{"formula": "type-IX clathrate Ba6Ge25", "xc": "revPBE", "cell volume per atom [Å³ per atom]": 26.9}
{"formula": "Mn3Ta2O8", "sg": "I41/a", "observed": "volume 11.81 Å³/atom (100 K, diffraction)", "xc": "HSE06+D3", "remark": "D3 may have made this false", "cell volume per atom [Å³ per atom]": 11.7}
{"formula": "ferroelectric LiTaO3", "sg": "R3c", "observed": "volume 10.57 Å³/atom (293 K, diffraction)", "xc": "vdW-DF3-opt2", "cell volume per atom [Å³ per atom]": 10.6}
{"formula": "antifluorite magnesium stannide", "observed": "volume 25.73 Å³/atom (diffraction)", "xc": "PBE0", "cell volume per atom [Å³ per atom]": 25.8}
{"formula": "antifluorite dipotassium sulfide", "observed": "volume 33.65 Å³/atom (diffraction)", "xc": "DFT-PBE", "cell volume per atom [Å³ per atom]": 34.6}
{"formula": "NiAs-type PtSn", "observed": "volume 19.81 Å³/atom (diffraction)", "xc": "DFT (r2SCAN)", "cell volume per atom [Å³ per atom]": 20.3}
{"formula": "alpha-iron", "observed": "volume 11.73 Å³/atom (diffraction)", "xc": "vdW-DF3-opt2", "cell volume per atom [Å³ per atom]": 11.1}
{"formula": "PtSe2 (platinum diselenide)", "sg": "P-3m1, #164", "observed": "volume 20.18 Å³/atom (diffraction)", "xc": "DFT-PBE", "remark": "it relaxed far from the starting structure", "cell volume per atom [Å³ per atom]": 26.4}
{"formula": "LiH (lithium hydride)", "sg": "Fm-3m, #225", "observed": "volume 8.45 Å³/atom (diffraction)", "xc": "hybrid DFT (HSE06)", "cell volume per atom [Å³ per atom]": 8.0}
{"formula": "α-BiBO", "sg": "C2, #5", "observed": "volume 11.13 Å³/atom (diffraction)", "xc": "BEEF-vdW", "cell volume per atom [Å³ per atom]": 12.3}
{"formula": "zircon-type yttrium orthophosphate", "observed": "volume 11.90 Å³/atom (diffraction)", "xc": "optB86b-vdW", "cell volume per atom [Å³ per atom]": 12.0}
{"formula": "half-Heusler ErPdSb", "xc": "DFT (r2SCAN)", "cell volume per atom [Å³ per atom]": 23.1}
{"formula": "CsSmGeSe4", "sg": "P212121, #19", "observed": "volume 31.04 Å³/atom (298 K, diffraction)", "xc": "optB86b-vdW", "cell volume per atom [Å³ per atom]": 31.0}
{"formula": "BaZnF4 (barium zinc fluoride)", "sg": "Cmc21, #36", "observed": "volume 14.79 Å³/atom (10 K, diffraction)", "xc": "r2SCANh", "cell volume per atom [Å³ per atom]": 14.7}
{"formula": "Na5Al3F14", "sg": "P4/mnc", "observed": "volume 11.63 Å³/atom (diffraction)", "xc": "r2SCAN+D3", "cell volume per atom [Å³ per atom]": 11.2}
{"formula": "sulvanite Cu3VS4", "sg": "P-43m", "observed": "volume 19.59 Å³/atom (diffraction)", "xc": "rVV10", "cell volume per atom [Å³ per atom]": 19.9}